{"formula": "Al4Se3S", "case": "sheet", "xc": "HSE06@PBE", "calculated band gap [eV]": 2.70}
{"formula": "PbWO4", "sg": "Pnna, orthorhombic", "xc": "PBEsol", "formation energy [eV/atom]": -1.95, "observed": "PbWO4 (I41/a): formation enthalpy -1122 kJ/mol (298 K)"}
{"formula": "AlGa2Sb3", "sg": "P3m1, trigonal", "case": "P3m1 ordered phase, 33% dissimilar pairs", "xc": "r2SCANh", "remark": "doubtful: it includes the strain energy of another functional's geometry", "energy relative to the P3m1 order with 17% unlike pairs [meV/atom]": 1.480}
{"formula": "γ-germanium(IV) nitride", "case": "(001) in-plane biaxial strain of -0.75%", "xc": "PET-MAD-S 1.6 (machine-learned potential)", "volume [Å³/atom]": 9.8}
{"formula": "Ni2TiCoGe4", "sg": "Pm, monoclinic", "case": "(100) in-plane biaxial strain of +3%", "xc": "PBEsol", "density of states within about 0.2 eV of the Fermi level [states/eV per atom]": 0.508, "energy relative to the unstrained cell [meV/atom]": 5.722, "mean in-plane stress, positive in tension [GPa]": 2.112}
{"formula": "SnAuMgCd", "sg": "F-43m, cubic", "xc": "PW91", "volume [Å³/atom]": 21.8}
{"formula": "NiGd2AsP", "sg": "P63/mmc, hexagonal", "xc": "PBE+U", "calculated gap between filled and empty bands at the mesh's k-points, which can be wider than the band gap (0 if under 0.1 eV) [eV]": 0.00}
{"formula": "Ge9Sn2Si", "sg": "Cm, monoclinic", "case": "uniaxially strained by +1.5% along [001]", "xc": "r2SCAN", "density of states within about 0.4 eV of the Fermi level [states/eV per atom]": 0.030, "energy relative to the unstrained cell [meV/atom]": 2.000, "uniaxial stress, positive in tension [GPa]": 1.751}
{"formula": "anatase TiO2", "sg": "I41/amd", "case": "on the lattice of NbO2", "xc": "PBEsol", "mean distance to the nearest neighbour [Å]": 1.916, "mean distance from the Ti site to its 6 nearest neighbours [Å]": 1.981}
{"formula": "AsCl3 (arsenic(III) chloride)", "sg": "P212121, orthorhombic", "xc": "GLLB-SC", "calculated smallest direct gap [eV]": 6.246}
{"formula": "SnTiPb2O6", "sg": "P4/mmm, tetragonal", "case": "P = 3 GPa", "xc": "PET-MAD-S 1.6 (machine-learned potential)", "volume [Å³/atom]": 12.7}
{"formula": "AlAuSSe", "sg": "Pmm2, orthorhombic", "xc": "PET-OMat-S (machine-learned potential)", "remark": "doubtful: it includes the strain energy of another functional's geometry", "formation energy [eV/atom]": -0.29}
{"formula": "rhombohedral BiFeO3", "sg": "R3c", "case": "-1.5% biaxial strain in the (0001) plane", "xc": "PBE", "remark": "not the ground state", "net magnetic moment [μB/atom]": 0.73, "observed": "BiFeO3 (perovskite): saturation moment per atom 0.01 μB (in a saturating field, 5 K, weak ferromagnetism of canted antiferromagnet, epitaxial film, SQUID magnetometry)"}
{"formula": "HfGeO4 (hafnium germanate)", "sg": "P-421m, tetragonal", "case": "(001) in-plane biaxial strain of +2.4%", "xc": "PBEsol", "lowest optical phonon at the zone centre (negative if imaginary) [cm⁻¹]": 104.6, "mean electronic relative permittivity": 4.752, "long-wavelength refractive index (mean over directions)": 2.180, "birefringence (extraordinary less ordinary index)": 0.116}
{"formula": "ordered Zr0.5Ti0.5Si", "sg": "Pmmm, orthorhombic", "xc": "PET-OMAD-S (machine-learned potential)", "bulk modulus [GPa]": 124}
{"formula": "Al3Ni2Ag", "sg": "P2/m, monoclinic", "xc": "LDA", "remark": "without LO-TO splitting", "highest zone-center phonon frequency [cm-1]": 361}
{"formula": "IrNi", "sg": "R-3m, rhombohedral", "case": "with the lattice vectors of NiCu", "xc": "PBEsol", "mean distance to the nearest neighbour [Å]": 2.473, "mean distance from the Ir site to its 12 nearest neighbours [Å]": 2.479}
{"formula": "Pr2O2Se (praseodymium oxyselenide)", "sg": "P-3m1, trigonal", "xc": "SevenNet-l3i5 (machine-learned potential)", "volume [Å³/atom]": 20.3, "observed": "volume 19.66 Å³/atom (diffraction)"}
{"formula": "B2NSb", "sg": "P-6m2", "xc": "LDA", "formation energy [eV/atom]": 1.53}
{"formula": "CrSe2", "sg": "P-3m1", "xc": "vdW-DF-cx", "density of states within about 0.2 eV of the Fermi level [states/eV per atom]": 0.565, "mean Fermi velocity [10⁵ m/s]": 3.826, "spin polarisation near the Fermi level [%]": 69.16, "largest spin moment on one atom [μB]": 2.476}
{"formula": "Sn2MoS2Se4", "sg": "P-3m1, trigonal", "case": "P = 1.5 GPa", "xc": "rev-vdW-DF2", "volume [Å³/atom]": 22.2}
{"formula": "PtSTe", "sg": "P3m1, trigonal", "xc": "LDA", "density of states within about 0.2 eV of the Fermi level [states/eV per atom]": 0.416}
{"formula": "ordered Ba0.5Sr0.5HfO3", "sg": "Amm2, orthorhombic", "case": "(001) in-plane biaxial strain of +2%", "xc": "SevenNet-0 (machine-learned potential)", "volume [Å³/atom]": 14.9}
{"formula": "ZnFe2Sm", "sg": "Pnma, orthorhombic", "xc": "PBE", "volume [Å³/atom]": 17.7}